Ni$_2$CoSi$_6$ in I4/mmm by revPBE => volume 13.4 Å³ per atom
SnRuSr$_2$O$_6$ in I4/m by DFT-LDA (remark: not the ground state) => magnetic moment 0.20 μB per atom
Y3Ni4In4 in Immm by DFT (PBE) => largest spin moment on one atom 0.000 μB
In in Pm-3m by SCAN => calculated band gap 0.00 eV; vs observed: In (I4/mmm): band gap 0 eV (a metal, no gap)